DFT results

formula & symmetry & theory & volume [Å³ per atom] & expt. \\
\hline
As2 Cu1 Fe1 Na2 & Ibam, #72 & r2SCAN+rVV10 & 18.5 & - \\
Mn1 Nb3 & Pm-3n, #223 & PBE & 16.7 & - \\
Cs2 F6 K1 Mo1 & Fm-3m, #225 & r2SCAN & 19.5 & - \\
C40 TaSi2 & P6222 & PBE & 14.7 & volume 14.47 Å³/atom (diffraction) \\
Bi1 Cl1 Mn1 S2 & Pnma, #62 & r2SCAN & 22.6 & volume 22.68 Å³/atom (diffraction) \\
Pd4 Si4 Ta5 & I4/m, #87 & PBE & 15.6 & - \\
Cs1 Li2 O3 Y1 & P6_3mc, #186 & r2SCAN & 14.6 & - \\
Bi2 Ca1 O4 Xe1 & P4/mmm, #123 & r2SCAN+rVV10 & 20.9 & - \\
Ca1 Ir2 P2 & P3_121, #152 & PBE & 18.2 & volume 17.74 Å³/atom (diffraction) \\
P2 Pd2 Rb1 & I4/mmm, #139 & r2SCAN & 22.8 & - \\
As2 Ca1 U1 & R-3m, #166 & r2SCAN & 26.2 & - \\
LiB & P6/mmm & r2SCAN+rVV10 & 11.3 & - \\
Zr2Rh2Sn & P4/mbm & r2SCAN & 18.6 & - \\
Cl10 N2 S3 Si5 & P1, #1 & r2SCAN+D4 & 25.9 & - \\
Cs1 O6 P1 S1 & P2_1, #4 & r2SCAN+rVV10 & 16.0 & - \\
In1 S8 Ti6 & P-6, #174 & r2SCAN & 17.7 & - \\